Calculated properties

Compound, Space group, System, Theory, Remark, Result, observed
LuPO4, P6222, on the lattice of CePO4, GGA-PBEsol, -, harmonic average of the effective mass of holes over crystal directions 3.508 m_0, -
Zn2CdSe3, Cmc2_1, in the unit cell of Zn2CdS3, GGA-PBE, -, harmonic average of the effective mass of holes over crystal directions 0.281 m_0, -
NbVO5, Cm, -, GGA-PBEsol, -, harmonic average of the effective mass of holes over crystal directions 2.064 m_0, -
NiTa2O6, P-1, -2% biaxial strain in the (001) plane, GGA-PBEsol, doubtful, harmonic average of the effective mass of holes over crystal directions 4.565 m_0, -
InCr3O4Cl4, -, "two-dimensional (2D) nanosheet, in-plane ε_xx = ε_yy = -0.75%", GGA-PBEsol, -, harmonic average of the effective mass of holes over crystal directions 0.787 m_0; highest spin moment of any atom 2.843 μB; energy difference ΔE with respect to the unstrained lattice 1.409 meV per atom; average in-plane stress (tensile positive) -1.226 N/m, -
CaMg2Bi2, P-3m1, -, LDA (VWN), -, harmonic average of the effective mass of holes over crystal directions 0.080 m_0, "hole mass 0.46 m_e (single crystal, density-of-states mass from room-temperature Seebeck and Hall data)"
tetragonal YOCl, -, -, rev-vdW-DF2, -, harmonic average of the effective mass of holes over crystal directions 0.945 m_0, -
TiSiC2, P6_3mc, -, r²SCAN, -, harmonic average of the effective mass of holes over crystal directions 0.656 m_0, -
Cu3NbSe3S, R3m, -, GGA-PBE, -, harmonic average of the effective mass of holes over crystal directions 0.642 m_0, -
CdZn2Sc2O6, R3m, -, GGA-PBEsol, -, harmonic average of the effective mass of holes over crystal directions 1.042 m_0, -
ZnSnO2, I4mm, -, LDA+U, -, harmonic average of the effective mass of holes over crystal directions 0.529 m_0, -
ZnSiCS, P3m1, -, r²SCAN, -, harmonic average of the effective mass of holes over crystal directions 0.565 m_0, -
Sr2TiSnO6, Pmm2, at 7.5 GPa, GGA-PBEsol, doubtful, harmonic average of the effective mass of holes over crystal directions 1.076 m_0, -
GeSc4Te7, P-3m1, "+1.6% biaxial strain in the (0001) plane, other dimensions held", GGA-PBE, -, harmonic average of the effective mass of holes over crystal directions 0.456 m_0, -
Cs2NaInCl6, Fm-3m, "+1.6% biaxial strain in the (001) plane, other dimensions held", optB88-vdW, doubtful, harmonic average of the effective mass of holes over crystal directions 1.715 m_0, -
Na4AgCl5, Immm, "ε_[010] = -1.5%, uniaxial", GLLB-SC, doubtful, harmonic average of the effective mass of holes over crystal directions 1.618 m_0, -
Rb2SrSnIBr5, Pmmm, -, PBE+D3(BJ), -, harmonic average of the effective mass of holes over crystal directions 0.181 m_0, -
SiMoN2F4, Amm2, -, AM05, doubtful, harmonic average of the effective mass of holes over crystal directions 1.639 m_0, -
LuHfNO2, Pmma, -, r²SCAN, -, harmonic average of the effective mass of holes over crystal directions 0.524 m_0, -
BaSnZr2O6, Pmm2, "+1% biaxial strain parallel to (001), zero out-of-plane strain", GGA-PBEsol, doubtful, harmonic average of the effective mass of holes over crystal directions 2.307 m_0, -
YScInN3, I4mm, -, GGA-PBE, -, harmonic average of the effective mass of holes over crystal directions 0.375 m_0, -
Sr3SiSe, P3m1, at 1 GPa, GGA-PBEsol, doubtful, harmonic average of the effective mass of holes over crystal directions 0.382 m_0, -
LuInGa2O6, P-3m1, -, GGA-PBEsol, -, harmonic average of the effective mass of holes over crystal directions 1.978 m_0, -
GaScO3, R3m, in the unit cell of GaAlO3, r²SCAN, -, harmonic average of the effective mass of holes over crystal directions 1.421 m_0, -